1. Ti3Mn (space group No. 123): DFT (r2SCAN) volume 15.3 Å^3/atom
2. FeAl2Se4 (space group I-4): DFT (r2SCAN) volume 24.5 Å^3/atom
3. LiTl2Cl3 (space group Pnma): r²SCAN+rVV10 volume 26.8 Å^3/atom
4. SrPd2As2 (space group I4/mmm): DFT (r2SCAN) volume 20.0 Å^3/atom
5. Pb4ZrSb3O13 (space group No. 160): DFT (r2SCAN) volume 14.5 Å^3/atom
6. PbZr(BO3)2 (space group No. 167): DFT (r2SCAN) volume 12.5 Å^3/atom
7. HfVO4 (space group No. 12): r²SCAN+U volume 13.0 Å^3/atom
8. Ti2ZnAl (space group P4/mmm): DFT (r2SCAN) volume 15.8 Å^3/atom
9. VTeF2 (space group No. 13): r²SCAN+U+rVV10 volume 18.5 Å^3/atom
10. RhPt7Bi2Sb2 (space group No. 139): DFT (r2SCAN) volume 20.8 Å^3/atom
11. Ti3Fe2Zn (space group No. 123): DFT (r2SCAN) volume 14.0 Å^3/atom
12. Ba(VO)2(PO4)2 (space group No. 14): r²SCAN+U volume 13.1 Å^3/atom [experimental value: volume 13.01 Å³/atom (diffraction)]
13. Pd2CuAu2 (space group No. 12): DFT (r2SCAN) volume 15.3 Å^3/atom
14. Rb2Pd3Se4 (space group No. 69): r²SCAN+rVV10 volume 26.3 Å^3/atom
15. Sr2BiIn3O8 (space group No. 160): DFT (r2SCAN) volume 16.0 Å^3/atom
16. AgCu3Mn4O12 (space group No. 204): r²SCAN+U volume 9.4 Å^3/atom